Computed values

crystal, space group, method, remark, result, measured
Co2F7, Cm, r²SCAN+U, -, average volume per atom 13.1 Å³ per atom, -
HoCrB4, Cmmm, PBE, 4f moments left out, net spin moment 0.00 μ_B/atom, -
stannite-type Ag2ZnGeS4, -, HSEsol, -, formation enthalpy -0.47 eV per atom, "Ag2ZnGeS4 (phase not stated): formation enthalpy = -448.9 kJ/mol (298.15 K, from equilibrium with GeS, Ge and ZnS, extrapolated from about 500 K, EMF of galvanic cells)"
Be2(BO3)(OH), Pbca, r²SCAN+rVV10, -, average volume per atom 8.1 Å³ per atom, volume = 8.27 Å³/atom (diffraction)
NaMn3O4, C2/m, r2SCAN, -, net spin moment 0.00 μ_B/atom, -
Na2Pd3Pb4, R-3m, r2SCAN, -, formation enthalpy -0.27 eV per atom, -
KLi6AsSe2, P4/nmm, r2SCAN, -, calculated Eg 2.19 eV, -
Co3ZnAl2, P-3m1, r2SCAN, the magnetic order is undecided, net spin moment 0.00 μ_B/atom, -